Computed values

Formula; Space group; System; Functional; Result; measured
NaAg2Mg2Ga3S8; P2; (120) surface; r2SCAN; surface energy 0.55 J/m2; -
SrBi4ZnO12; P21/m; (001) surface, atoms: as cut; r2SCAN+rVV10; "semilocal ionisation energy 7.39 eV; semilocal electron affinity 6.10 eV"; -
Eu2Pa2O7; Fd-3m; -; r2SCAN; "density 8.39 g/cm³; energy above competing phases 52 meV/atom; cohesive energy 7.04 eV/atom; states at Fermi level 0.75 per eV per atom"; -
La2Cu2Te3Se; P21; -; r2SCAN+rVV10; "density 6.85 g/cm³; energy above competing phases 44 meV/atom; cohesive energy 4.65 eV/atom"; -
AuRhS₂; R-3m, no. 166; start: r²SCAN; G₀W₀@r2SCAN; "least direct gap by G0W0 from r2SCAN 1.80 eV; excess of the least direct gap over the band gap by G0W0 from r2SCAN 0.37 eV"; -
Zr₈C₅O₄; C2/m, no. 12; (3 0 -2) facet; r2SCAN; surface energy 1.46 J/m2; -
VMo; Pm-3m, no. 221; (1 1 0) facet; PBEsol; surface energy 3.00 J/m2; -
CaCu2O4; I41/a; -; HSEsol; volume 10.6 Å³/atom; -
Hf₂SnGeO₈; I-42m, no. 121; -; r2SCAN; magnetic moment 0.00 μB/atom; -
Cu₃Ta₄O₁₂; C2/m, no. 12; -; r2SCAN+U; "largest atomic moment 0.33 μB; magnetisation 0.00 T; lead of parallel spins over the best other order -2 meV per magnetic atom"; -
Os2Ir5Al8; Cmmm; -; r2SCAN; volume 13.4 Å³/atom; -
Ta₂FeNiGe₂; Pmn2₁, no. 31; -; r2SCAN; volume 14.2 Å³/atom; -
cryolite-type Na₃ScCl₆; -; -; HSE06; calculated least direct gap 5.65 eV; -
SrSn₂O₃; Pcca, no. 54; -; r2SCAN+rVV10; volume 22.5 Å³/atom; -
Cs₂TcO₃F₃; P6₃mc, no. 186; -; r2SCAN+rVV10; volume 18.5 Å³/atom; -
BaSrTi₂O₆ (BST50); R3m, no. 160; -; HSE06; "calculated least direct gap 3.73 eV; calculated band gap with spin-orbit coupling 3.72 eV"; "Ba0.5Sr0.5TiO3 (alloy, Pm-3m): optical gap = 3.2 eV (film, spin-coated at 8000 rpm on Si(100), annealed 850 C, reflectance Tauc plot); BaSrTi2O6 (alloy, Pm-3m): smallest direct gap = 3.96 eV (film, optical transmittance)"